DFT results

## ordered AgBiSe1.75S0.25 (R3m)
SevenNet-l3i5 (machine-learned potential) results
atomic volume: 25.0 Å^3/atom

## face-centered cubic iridium
optB88-vdW results
atomic volume: 14.7 Å^3/atom
experimental value: volume 14.15 Å³/atom (diffraction)

## wurtzite gallium(III) nitride, -1.5% biaxial strain parallel to (0001)
Tersoff (force field) results
atomic volume: 11.2 Å^3/atom
experimental value: unstrained GaN (P63mc): volume 11.52 Å³/atom (diffraction)

## BaSnO2S (P4/mmm)
CHGNet 0.3.0 (machine-learned potential) results
atomic volume: 18.6 Å^3/atom